{"formula": "Bi₆S₂Te₇", "sg": "C2/m", "case": "(100) biaxial strain, ε = -1.5%", "xc": "r²SCAN+D3(BJ)", "volume [Å^3/atom]": 32.7}
{"formula": "VAg₈", "sg": "I4/mmm", "case": "ISPIN = 1", "xc": "DFT (r2SCAN)", "electronic density of states near the Fermi level (within about 0.4 eV) [states/eV per atom]": 0.888}
{"formula": "elpasolite Cs2KAlF6", "sg": "Fm-3m", "xc": "hybrid DFT (HSE06)", "calculated E_g (direct) [eV]": 9.228}
{"formula": "Fe₄Ir₂GaSn", "sg": "P-4m2", "xc": "DFT (r2SCAN)", "net magnetic moment μ [μ_B/atom]": 1.44}
{"formula": "lithium trisilicate", "sg": "Pbcm", "xc": "hybrid DFT (HSE06)", "cell parameter a [Å]": 5.987, "b-axis length [Å]": 4.891, "length of lattice vector c [Å]": 19.70, "density [g/cm^3]": 2.419, "mean distance to the closest neighbouring atom [Å]": 1.656, "d_min(O–first shell) [Å]": 1.579, "expt.": "a = 5.997, b = 4.869, c = 19.648 Å (298 K, diffraction, on the paper's own axes)"}
{"formula": "Pb5Sn2Se2Te5", "sg": "R3m", "xc": "DFT (r2SCAN)", "cell parameter a [Å]": 4.516, "length of lattice vector c [Å]": 77.41, "density [g/cm^3]": 7.541, "mean distance to the closest neighbouring atom [Å]": 3.159, "d_min(Sn–first shell) [Å]": 3.072, "longest Sn bond length in the first coordination shell [Å]": 3.193}
{"formula": "CaPt₆B₂", "sg": "P6/mmm", "case": "pressure: 1.5 GPa", "xc": "PBEsol+SOC", "volume [Å^3/atom]": 15.9}
{"formula": "calcium carbide", "sg": "I4/mmm", "case": "-3.6% (110) biaxial strain, out-of-plane dimension fixed", "xc": "WC", "direction-averaged hole mass m_h (harmonic mean) [m₀]": 1.784}
{"formula": "CO2-III", "sg": "Cmce", "case": "+2.25% biaxial strain in the (010) plane, other dimensions held", "xc": "HSE06+D3", "calculated E_g (direct) [eV]": 8.712, "strain energy E_s [meV/atom]": -0.256, "direction-averaged in-plane stress σ_ip (positive for tension) [GPa]": 0.314}
{"formula": "Mg3SSe2", "sg": "Immm", "xc": "DFT (r2SCAN)", "remark": "doubtful", "direction-averaged hole mass m_h (harmonic mean) [m₀]": 0.653}
{"formula": "Cu₂ZnTiSe₄", "sg": "I-42m", "xc": "SCAN+rVV10", "remark": "doubtful: it includes the strain energy of another functional's geometry", "ΔH_f [eV atom⁻¹]": -0.65}
{"formula": "C₁₀H₁₈Br₂N₄S₂Sn", "sg": "P-1", "xc": "r²SCAN+D3(BJ)", "remark": "doubtful: the cell's symmetry or starting geometry may have kept it from a lower structure", "m_e* [m₀]": 3.32}
{"formula": "LuInH₄F₂", "sg": "I4/mmm", "xc": "hybrid DFT (HSE06)", "density [g/cm^3]": 4.086, "mean distance to the closest neighbouring atom [Å]": 1.944, "cell parameter a [Å]": 5.587, "length of lattice vector c [Å]": 8.640, "mean In-site bond distance (CN = 6) [Å]": 1.982}
{"formula": "Pd₄Cu₅", "sg": "Immm", "xc": "HSEsol", "calculated electronic band gap [eV]": 0.00}
{"formula": "K₂UBr₆", "sg": "Fm-3m", "xc": "LDA+U", "net magnetic moment μ [μ_B/atom]": 0.22}
{"formula": "Pt3AgZn2", "sg": "P4/mmm", "xc": "hybrid DFT (HSE06)", "remark": "doubtful: it includes the strain energy of another functional's geometry", "ΔH_f [eV atom⁻¹]": -0.50}
{"formula": "BeCaTe₂", "sg": "I-42d", "xc": "hybrid DFT (HSE06)", "calculated electronic band gap [eV]": 2.47}
{"formula": "C6H8FNS2", "sg": "P41", "xc": "HSE06+D3", "volume [Å^3/atom]": 10.1}
{"formula": "RbAlSbH", "sg": "P6₃mc", "xc": "DFT (r2SCAN)", "elastic constant C13 [GPa]": 11.72, "elastic constant C33 [GPa]": 43.02, "elastic constant C44 [GPa]": 16.58, "ν_H": 0.229, "longitudinal sound velocity v_l (polycrystalline) [km s⁻¹]": 3.909, "transverse wave speed c_T in a polycrystalline solid [km s⁻¹]": 2.316}
{"formula": "Sn₂PtS₆", "case": "nanosheet", "xc": "DFT-PBEsol", "calculated electronic band gap [eV]": 1.45}
{"formula": "Ga5Al3N5As3", "sg": "Pm", "xc": "hybrid DFT (HSE06)", "calculated electronic band gap [eV]": 0.00}
{"formula": "ZrS2I2", "sg": "P-1", "case": "+0.5% biaxial strain in the (001) plane", "xc": "SevenNet-0+D3(BJ) (machine-learned potential)", "strain energy E_s [meV/atom]": 0.211, "direction-averaged in-plane stress σ_ip (positive for tension) [GPa]": 0.240}
{"formula": "RbKPb₂Sb₂", "sg": "P3m1", "xc": "PET-MAD-S 1.6 (machine-learned potential)", "volume [Å^3/atom]": 39.4}
{"formula": "Pb4SO7", "sg": "R3", "xc": "DFT-PBEsol", "electronic density of states near the Fermi level (within about 0.4 eV) [states/eV per atom]": 0.462}